DFT results

* Ruddlesden–Popper Na2La2Ti3O10, at p = 8 GPa: GGA-PBEsol cell parameter a 3.777 Å, c 27.72 Å, crystallographic density Dx 5.268 g/cm³, mean nearest-neighbor separation 1.968 Å, smallest first-neighbour distance of oxygen 1.723 Å, longest O–X distance (X = first-shell neighbor) 1.934 Å; vs measured: Na2La2Ti3O10 (I4/mmm) at ambient pressure: a = 3.835, c = 28.574 Å (diffraction)
* In2GaBi3 (C222): GGA-PBEsol cell parameter a 6.846 Å, b-axis length 20.58 Å, c 4.771 Å, crystallographic density Dx 9.154 g/cm³, mean nearest-neighbor separation 3.048 Å, smallest first-neighbour distance of indium 3.054 Å
* BiAsSb6Se12 (Pm): PBE+D3(BJ) cell parameter a 6.960 Å, b-axis length 4.006 Å, c 18.81 Å, crystallographic density Dx 6.259 g/cm³, mean nearest-neighbor separation 2.790 Å, lattice angle β of the conventional cell 97.04 °
* Ti2Si3C5 (P3m1), at p = 5 GPa: GGA-PBEsol cell parameter a 3.143 Å, c 12.91 Å, crystallographic density Dx 3.610 g/cm³, mean nearest-neighbor separation 1.904 Å, smallest first-neighbour distance of silicon 1.848 Å, longest Si–X distance (X = first-shell neighbor) 1.911 Å
* BaAl2TiO6 (P4/mmm): GGA-PBEsol cell parameter a 3.729 Å, c 7.392 Å, crystallographic density Dx 5.414 g/cm³, mean nearest-neighbor separation 1.982 Å
* CrN (I4/mmm): GGA-PBEsol cell parameter a 2.884 Å, c 4.059 Å, crystallographic density Dx 6.492 g/cm³, mean nearest-neighbor separation 2.030 Å, smallest first-neighbour distance of nitrogen 2.030 Å, longest N–X distance (X = first-shell neighbor) 2.039 Å; vs measured: CrN (cubic, Fm-3m): density 6.14 g/cm³ (theoretical density)
* Sn2GeSiO8 (P2/m), ε_biax = +2.25% in the (001) plane: GGA-PBE cell parameter a 4.696 Å, b-axis length 3.099 Å, c 8.977 Å, crystallographic density Dx 5.928 g/cm³, mean nearest-neighbor separation 1.912 Å, smallest first-neighbour distance of silicon 1.765 Å
* thortveitite-type Cd2As2O7, -3.6% axial strain in the [001] direction: GGA-PBEsol cell parameter a 7.055 Å, b-axis length 9.275 Å, c 4.729 Å, crystallographic density Dx 5.332 g/cm³, mean nearest-neighbor separation 1.798 Å, smallest first-neighbour distance of cadmium 2.236 Å; vs measured: Cd2As2O7 (C2/m): a = 6.945, b = 9.037, c = 4.853 Å (X-ray diffraction, on the paper's own axes)
* Ag2MnI6O18 (P3): PBE+U cell parameter a 9.739 Å, c 5.484 Å
* Ce3Ga (Pm-3m): LDA cell parameter a 4.474 Å, crystallographic density Dx 9.089 g/cm³, mean nearest-neighbor separation 3.163 Å, smallest first-neighbour distance of gallium 3.163 Å, longest Ga–X distance (X = first-shell neighbor) 3.163 Å
* In8TeSSe6 (R3m), ε_biax = -3% in the (0001) plane: PBE+D3(BJ) cell parameter a 7.856 Å, c 25.68 Å, crystallographic density Dx 5.633 g/cm³, mean nearest-neighbor separation 2.620 Å, smallest first-neighbour distance of tellurium 2.794 Å, longest Te–X distance (X = first-shell neighbor) 2.794 Å
* Be3ZnO4 (Amm2), +0.75% axial strain in the [010] direction: GGA-PBE cell parameter a 2.795 Å, b-axis length 6.845 Å, c 7.261 Å, crystallographic density Dx 3.740 g/cm³, mean nearest-neighbor separation 1.670 Å, smallest first-neighbour distance of zinc 1.899 Å
* Cr2NiP (I-4): GGA-PBE cell parameter a 9.040 Å, c 4.425 Å
* TiCrCSi (R3m), -4.5% axial strain in the [0001] direction: r²SCAN cell parameter a 3.013 Å, c 17.89 Å, crystallographic density Dx 4.958 g/cm³, mean nearest-neighbor separation 2.138 Å, smallest first-neighbour distance of silicon 2.493 Å, longest Si–X distance (X = first-shell neighbor) 3.013 Å
* HfNb2WN4 (Pmm2), ε_biax = +0.5% in the (001) plane: GGA-PBEsol cell parameter a 2.972 Å, b-axis length 5.588 Å, c 5.091 Å, crystallographic density Dx 11.87 g/cm³, mean nearest-neighbor separation 2.174 Å, smallest first-neighbour distance of niobium 2.183 Å
* MnFeCo3Ni3 (P4mm), +1.5% axial strain in the [001] direction: GGA-PBEsol cell parameter a 3.463 Å, c 7.060 Å, crystallographic density Dx 9.095 g/cm³, mean nearest-neighbor separation 2.444 Å, smallest first-neighbour distance of manganese 2.449 Å, longest Mn–X distance (X = first-shell neighbor) 2.490 Å
* CuInO2 (P4mm), at p = 4 GPa: GGA-PBE cell parameter a 3.955 Å, c 3.080 Å, crystallographic density Dx 7.251 g/cm³, mean nearest-neighbor separation 2.076 Å, smallest first-neighbour distance of copper 1.983 Å, longest Cu–X distance (X = first-shell neighbor) 1.983 Å
* K2Au3 (Immm), ε_biax = +1.2% in the (001) plane: r²SCAN cell parameter a 4.963 Å, b-axis length 5.565 Å, c 9.952 Å, crystallographic density Dx 8.085 g/cm³, mean nearest-neighbor separation 3.010 Å, smallest first-neighbour distance of potassium 3.355 Å; vs measured: K2Au3 (Immm): a = 4.875, b = 5.454, c = 10.004 Å (single crystal, 291 K, single-crystal X-ray diffraction, on the paper's own axes)
* Ca4Fe6MoO16 (Fmm2): PBE+U cell parameter a 13.87 Å, b-axis length 13.88 Å, c 9.835 Å
* CuMn5O8 (I-4m2): PBE+U cell parameter a 5.898 Å, c 9.218 Å
* Al3B3N5P (P-6m2): rev-vdW-DF2 cell parameter a 2.983 Å, c 20.84 Å, crystallographic density Dx 2.216 g/cm³, mean nearest-neighbor separation 1.722 Å
* LaAgZnAs2 (P3m1): GGA-PBEsol cell parameter a 4.289 Å, c 6.904 Å, crystallographic density Dx 6.974 g/cm³, mean nearest-neighbor separation 2.667 Å, smallest first-neighbour distance of arsenic 2.573 Å, longest As–X distance (X = first-shell neighbor) 2.670 Å
* CdZn3S4 (P3m1): GGA-PBEsol cell parameter a 3.855 Å, c 12.74 Å, crystallographic density Dx 4.424 g/cm³, mean nearest-neighbor separation 2.339 Å
* In8N5P3 (P3m1): r²SCAN cell parameter a 3.772 Å, c 24.66 Å, crystallographic density Dx 5.911 g/cm³, mean nearest-neighbor separation 2.266 Å
* ZrSnTe4, sheet, +0.8% uniaxial strain along a shortest lattice vector: LDA cell parameter a 3.912 Å, b-axis length 7.072 Å, mean nearest-neighbor separation 2.877 Å, thickness t measured between outermost atomic centres 3.542 Å, smallest first-neighbour distance of zirconium 2.866 Å, longest Zr–X distance (X = first-shell neighbor) 2.870 Å
* 4H-Cu (P63/mmc), +0.5% axial strain in the [11-20] direction: LDA cell parameter a 2.487 Å, c 8.115 Å, crystallographic density Dx 9.673 g/cm³, mean nearest-neighbor separation 2.486 Å, smallest first-neighbour distance of copper 2.486 Å, longest Cu–X distance (X = first-shell neighbor) 2.501 Å; vs measured: unstrained Cu (fcc, Fm-3m): density 8.9 g/cm³
* Ba3HfPb2O9 (P4/mmm), at p = 3 GPa: GGA-PBEsol cell parameter a 4.212 Å, c 12.62 Å, crystallographic density Dx 8.516 g/cm³, mean nearest-neighbor separation 2.263 Å, ⟨dNN⟩ (Pb site, 6-fold coordination) 2.119 Å
* InGaS2 (P-6m2): PBE+D3(BJ) cell parameter a 3.728 Å, c 15.72 Å, crystallographic density Dx 4.364 g/cm³, mean nearest-neighbor separation 2.441 Å
* La2FeScO6 (R-3), -1.5% uniaxial strain along [0001]: GGA-PBE (remark: doubtful: the run may have ended in a false, metastable or unconverged electronic or spin state) cell parameter a 5.661 Å, c 13.21 Å, crystallographic density Dx 6.448 g/cm³, mean nearest-neighbor separation 2.054 Å, smallest first-neighbour distance of lanthanum 2.428 Å, longest La–X distance (X = first-shell neighbor) 2.428 Å
* CrSb2 (Fdd2): GGA-PBE cell parameter a 12.04 Å, b-axis length 13.83 Å, c 6.647 Å, crystallographic density Dx 7.093 g/cm³, mean nearest-neighbor separation 2.699 Å, smallest first-neighbour distance of antimony 2.699 Å; vs measured: CrSb2 (loellingite, Pnnm): density 7.24 g/cm³
* Mn3PbSO8 (Fdd2): PBE+U cell parameter a 5.421 Å, b-axis length 10.01 Å, c 25.62 Å
* AlIn2GaO6 (R3), -4.5% biaxial strain in the (0001) plane: GGA-PBE cell parameter a 5.049 Å, c 14.48 Å, crystallographic density Dx 6.580 g/cm³, mean nearest-neighbor separation 1.957 Å, smallest first-neighbour distance of indium 2.057 Å, longest In–X distance (X = first-shell neighbor) 2.254 Å